{"compound": "tetragonal LaSnO", "space_group": "P4/nmm", "method": "r2SCAN meta-GGA", "calculated VBM–CBM gap [eV]": 0.00}
{"compound": "CdZnSSe", "space_group": "P63mc", "system": "+1% biaxial strain in the (10-10) plane", "method": "HSE06 hybrid DFT", "calculated VBM–CBM gap [eV]": 2.15, "measured": "Cd0.5Zn0.5S0.5Se0.5 (wurtzite, P63mc): band gap 2.45 eV (film, 300 K, optical transmission)"}
{"compound": "CaZn5Se6", "space_group": "C2/m", "method": "HSE06 hybrid DFT", "calculated VBM–CBM gap [eV]": 1.42}
{"compound": "orthorhombic TiAgCu₂", "space_group": "Pmm2", "method": "HSE06 hybrid DFT", "calculated VBM–CBM gap [eV]": 0.00}
{"compound": "Zr2PtS6", "space_group": "P-31m", "system": "+2% biaxial strain in the (0001) plane, other dimensions held", "method": "HSE06+D3", "calculated VBM–CBM gap [eV]": 2.13}
{"compound": "tetragonal LiAg₂TaSe₄", "space_group": "P-42m", "method": "HSE06 hybrid DFT", "calculated VBM–CBM gap [eV]": 2.27}
{"compound": "monoclinic Mg₄CdSnS₆", "space_group": "P2/m", "system": "in the Mg₄CdZnS₆ lattice", "method": "SCAN0", "calculated VBM–CBM gap [eV]": 2.00}
{"compound": "orthorhombic GeAsSe", "space_group": "Pnna", "method": "TPSSh", "calculated VBM–CBM gap [eV]": 2.23}
{"compound": "Cu2CdSiS4", "space_group": "Pmn21", "method": "HSE06 hybrid DFT", "calculated VBM–CBM gap [eV]": 2.37, "measured": "band gap 2.52 eV (powder, UV/Vis/NIR diffuse reflectance)"}
{"compound": "cubic Y₄Po₃Te", "space_group": "Pm-3m", "method": "DFT (PBEsol)", "calculated VBM–CBM gap [eV]": 0.00}
{"compound": "monoclinic TlVS₂O₈", "space_group": "C2/m", "method": "PBEsol+DMFT", "calculated VBM–CBM gap [eV]": 1.60}
{"compound": "TeAsI", "space_group": "P3m1", "method": "DFT-LDA", "calculated VBM–CBM gap [eV]": 0.96}
{"compound": "monoclinic RuAsSe", "space_group": "P2₁", "method": "HSE06 hybrid DFT", "calculated VBM–CBM gap [eV]": 1.70}
{"compound": "TlSe-type InGaSe2", "space_group": "I4/mcm", "method": "BEEF-vdW", "remark": "doubtful: the gap is so narrow that the bands may be crossed or inverted", "calculated VBM–CBM gap [eV]": 0.14}
{"compound": "rhombohedral Ga₂Al₅As₇", "space_group": "R3m", "method": "HSE06 hybrid DFT", "calculated VBM–CBM gap [eV]": 1.96}
{"compound": "tetragonal MnNi₂Ga", "space_group": "P4/mmm", "method": "HSE06 hybrid DFT", "calculated VBM–CBM gap [eV]": 0.00, "measured": "MnNi2Ga (phase not stated): band gap 0 eV (metallic, no gap)"}
{"compound": "monoclinic ordered CuInTe₁.₅S₀.₅", "space_group": "C2", "system": "uniaxial [001] strain of +1.6%", "method": "HSE06 hybrid DFT", "calculated VBM–CBM gap [eV]": 1.02}
{"compound": "hexagonal V₄ZnAlC₂", "space_group": "P-6m2", "method": "OFR2", "calculated VBM–CBM gap [eV]": 0.00}
{"compound": "monoclinic Ba₂OHI", "space_group": "C2/m", "method": "PBEsol+D3(BJ)", "calculated VBM–CBM gap [eV]": 3.14}
{"compound": "15R-SiC", "space_group": "R3m", "method": "AK13", "calculated VBM–CBM gap [eV]": 2.77, "measured": "band gap 2.9 eV (15R, 300 K)"}
{"compound": "α-O", "space_group": "C2/m", "system": "started as C2/m", "method": "rVV10", "calculated VBM–CBM gap [eV]": 1.17}
{"compound": "AlMnPd6", "space_group": "P4/mmm", "method": "DFT-LDA", "calculated VBM–CBM gap [eV]": 0.00}
{"compound": "triclinic C₅H₉Br₄Hg₂NO₂", "space_group": "P1", "system": "in the C₅H₉Cl₄Hg₂NO₂ lattice", "method": "rVV10", "calculated VBM–CBM gap [eV]": 2.28}
{"compound": "tetragonal Ti₂CrPt₉", "space_group": "P4/mmm", "system": "(110) in-plane biaxial strain of -1%", "method": "r2SCAN meta-GGA", "calculated VBM–CBM gap [eV]": 0.00}